Calculated properties

At the r²SCAN level, niobium nickel hydride (NbNiH3) (Cmcm, no. 63) shows a B0 of 193 GPa.

At the r²SCAN level, lithium indium chloride (Li5InCl8) (Cmmm, no. 65) shows a B0 of 25 GPa.

At the r²SCAN level, Na4OCl2 (I4/mmm, no. 139) shows a B0 of 31 GPa.

According to r²SCAN, B82-Zr2Al has a B0 of 108 GPa.

According to r²SCAN, the La-Th-Co compound LaThCo4 (R3m, no. 160) has a B0 of 93 GPa.

According to r²SCAN, barium chromium nitride (BaCrN2) (Cmce, no. 64) has a B0 of 89 GPa.

According to r²SCAN+U, Ba2NiUO6 (Fm-3m) has a B0 of 125 GPa.

At the r²SCAN level, Li5PS (P63/mmc) shows a B0 of 41 GPa.

At the r²SCAN+rVV10 level, scandium ruthenium germanide (ScRuGe) (P-62m, no. 189) shows a B0 of 164 GPa.

According to r²SCAN, aluminum hafnium nitride (AlHfN2) (P4/mmm, no. 123) has a B0 of 241 GPa.

According to r²SCAN+U, sodium nickel oxide (Na5Ni9O16) (P2/m, no. 10) has a B0 of 135 GPa.

According to r²SCAN, the Mn-Ir compound MnIr2 (Cmcm, no. 63) has a B0 of 252 GPa.

At the r²SCAN level, FeO (P-1) shows a B0 of 191 GPa. In the lab, FeO (wüstite, Fm-3m) shows a bulk modulus of 154 GPa (isothermal, high-pressure XRD).

At the r²SCAN+U level, A-type lanthanum sesquioxide shows a B0 of 122 GPa. Experimentally, La2O3 (P-3m1) has a bulk modulus of 102 GPa (powder, high-pressure X-ray diffraction).

At the r²SCAN level, hafnon (hafnium(IV) silicate) shows a B0 of 237 GPa.

At the r²SCAN level, hafnium zinc boride (Hf2ZnB2) (P-6m2, no. 187) shows a B0 of 149 GPa.

At the r²SCAN level, nickel rhodium arsenide (NiRhAs) (P4/nmm, no. 129) shows a B0 of 208 GPa.

According to r²SCAN, Ag2HgSiSeS3 (Pmn21) has a B0 of 56 GPa.

At the r²SCAN level, Ni5O4(AsO4)2 (C2/m, no. 12) shows a B0 of 119 GPa.

At the r²SCAN level, the Zr-Fe-Co compound ZrFeCo (Imma, no. 74) shows a B0 of 146 GPa.

At the r²SCAN level, lithium lead chloride (LiPbCl3) (Cmcm, no. 63) shows a B0 of 35 GPa.

At the r²SCAN level, tantalum beryllium boride (Ta3BeB3) (Cmcm, no. 63) shows a B0 of 272 GPa.

According to r²SCAN+U, cobalt orthoarsenate (Co3(AsO4)2) (P21/c, no. 14) has a B0 of 123 GPa.

According to r²SCAN, WNi2 (Immm) has a B0 of 277 GPa.